Simulation summary

Within r2SCAN+rVV10, In2GaBi (No. 11) is found to have a density of states at the Fermi energy of 0.42 per eV per atom.

Within DFT (r2SCAN), Mn2Fe4GeSi (No. 166) is found to have a volume dependence of the magnetic moment, ∂ln m/∂ln V of 1.69 and an inverse volume compressibility of 139 GPa.

Within DFT (r2SCAN), Na5PbO5 (No. 12) is found to have an occupation n_6s per Pb atom of 1.0, an occupied Pb 6s band centre relative to EF of -6.46 eV, an occupation n_6p per Pb atom of 1.0, an occupied Pb 6p band centre relative to EF of -2.71 eV, an occupation n_2p per O atom of 5.1 and an occupied O 2p band centre relative to EF of -1.20 eV.

Within r2SCAN+rVV10, Cs2AgCdCl5 (No. 36) is found to have an energy above hull (E_hull) of 48 meV per atom, an atomisation energy per atom of 3.07 eV per atom and a calculated density of 3.97 g/cc.

Sr2PtCuGa4 (No. 38) was studied in DFT (r2SCAN), where its C11 equals 103 GPa, its C12 equals 58.4 GPa, its C13 equals 29.7 GPa, its C22 equals 128 GPa, its C23 equals 34.1 GPa and its C33 equals 84.6 GPa.

Ca2Rh3PdSn4 (No. 115) was studied in DFT (r2SCAN), where its EFG tensor eigenvalue Vzz for Ca equals 0.85 ×10²¹ V/m², its asymmetry parameter of the electric field gradient at Ca equals 0.38, its Ca quadrupolar coupling magnitude equals 0.837 MHz, its highest-frequency Ca NQR line equals 0.177 MHz, its EFG tensor eigenvalue Vzz for Pd equals 5.92 ×10²¹ V/m² and its asymmetry parameter of the electric field gradient at Pd equals 0.00.

Sc11Fe4Ga9 (No. 65) was studied in DFT (r2SCAN), where its net spin moment equals 0.0 μ_B/atom.

La5Co2Te2 (No. 63) was studied in r2SCAN+rVV10, where its occupation n_5s per Te atom equals 1.6, its occupied Te 5s band centre relative to EF equals -11.96 eV, its occupation n_5p per Te atom equals 4.4 and its occupied Te 5p band centre relative to EF equals -3.74 eV.

La2Cu2Ga3 (No. 63) was studied in DFT (r2SCAN), where its average volume of lanthanum atoms by Bader partitioning equals 22.9 Å3, its average volume of copper atoms by Bader partitioning equals 17.5 Å3 and its average volume of gallium atoms by Bader partitioning equals 22.0 Å3.

Within hybrid DFT (HSE06), LiAg3Ru2O6 (C2/m) is found to have a theoretical energy band gap of 1.2 eV. Experimentally, it has a band gap of 0.1 eV (powder, optical conductivity).

Within hybrid DFT (HSE06), BaCd2BiSb (P3m1) is found to have a theoretical Eg (direct) of 0.21 eV and a theoretical Eg^SOC of 0.00 eV.

Within r2SCAN+rVV10, LaPd2Bi2 (P21/m) is found to have a density of states at the Fermi level with spin-orbit coupling of 0.46 per eV per atom.